{"compound": "GaAl2", "system": "(001)-oriented film, about 9 Å thick ({111} on the underlying cubic axes)", "method": "LDA", "work function φ [eV]": 4.1}
{"compound": "(100)-oriented rutile TiO2 surface", "space_group": "P4_2/mnm, no. 136", "system": "11.5 Å film", "method": "rSCAN", "E_vac − E_VBM [eV]": 8.1, "measured": "TiO2 (P42/mnm): ionisation energy 8.2 eV ((110) face)"}
{"compound": "HfVSe4", "space_group": "P2/m, no. 10", "method": "LDA", "electronic DOS in a window of about ±0.2 eV centered on the Fermi energy [states/eV per atom]": 0.528, "spin polarization around the Fermi energy [%]": 67.49, "maximum atom-resolved spin moment [Bohr magnetons]": 1.160}
{"compound": "(101)-oriented ThCr2Si2-type BaNi2As2 surface", "system": "11.5 Å film", "method": "GGA-PBEsol", "electronic DOS in a window of about ±0.2 eV centered on the Fermi energy [states/eV per atom]": 0.698}
{"compound": "SrCdSnH2", "space_group": "P3m1, no. 156", "method": "GGA-PBEsol", "remark": "doubtful", "elastic constant C44 [GPa]": 29.89, "ν_VRH": 0.218, "longitudinal sound velocity vl (polycrystalline) [km s⁻¹]": 3.710, "transverse sound velocity vt of the polycrystalline aggregate [km s⁻¹]": 2.227, "ΘD (elastic) [K]": 278.1}
{"compound": "fluorite-type CoSi2", "space_group": "Fm-3m", "system": "(111) surface, 6.2 Å film", "method": "AM05", "remark": "doubtful: it includes the strain energy of another functional's geometry", "surface energy per unit area [J m-2]": 1.6}
{"compound": "MnFe2Co", "space_group": "Imma, no. 74", "method": "MEAM (force field)", "GH [GPa]": 70.79, "Young's modulus (Voigt–Reuss–Hill average) [GPa]": 188.4, "highest zone-center phonon frequency of the computed cell [cm^-1]": 306.0, "ν_VRH": 0.331, "longitudinal sound velocity vl (polycrystalline) [km s⁻¹]": 5.894, "transverse sound velocity vt of the polycrystalline aggregate [km s⁻¹]": 2.963}
{"compound": "Y2PBr3", "space_group": "P4/mmm", "method": "GGA-PBEsol", "E_form [eV/atom]": -1.6}
{"compound": "PbSnI6", "space_group": "R3", "system": "sheet, 1 layer", "method": "HSE03", "computed band gap [eV]": 1.2}
{"compound": "NaCrSe2", "space_group": "R-3m", "system": "Mg substituting for Na, 1 in 7", "method": "r²SCAN", "substitution energy E_sub [eV]": 0.7}
{"compound": "HfZr2Si3N8", "space_group": "P1, no. 1", "method": "GGA-PBE", "remark": "doubtful: it includes the strain energy of another functional's geometry", "Zr3Si3N8–Hf3Si3N8 mixing energy (R3 endmembers as reference) [meV/atom]": -0.068}
{"compound": "(110)-oriented TiTaNb2C4 surface", "space_group": "P4mm, no. 99", "system": "4.4 Å film", "method": "GGA-PBEsol", "work function φ [eV]": 3.5}
{"compound": "Sr2AlInSn2", "space_group": "P63mc", "method": "GGA-PBEsol", "V/N [Å3/atom]": 29}
{"compound": "Ta3Hf4TiSi8", "space_group": "Pmm2", "method": "GGA-PBE", "computed band gap [eV]": 0.0}
{"compound": "AgCu2Al3", "space_group": "P2/m", "system": "(110) surface, 4.8 Å film", "method": "LDA", "remark": "doubtful", "electronic DOS in a window of about ±0.2 eV centered on the Fermi energy [states/eV per atom]": 0.268}
{"compound": "Al2InGa9N12", "space_group": "P31m, no. 157", "method": "HSE06@PBE", "computed band gap [eV]": 3.3}